{"compound": "α-SnO", "method": "DFT-LDA", "volume per atom [Å3/atom]": 16.5, "lab value": "volume = 17.46 Å³/atom (diffraction)"}
{"compound": "cubic Mg₂Ge", "method": "GGA-PBEsol", "volume per atom [Å3/atom]": 21.5}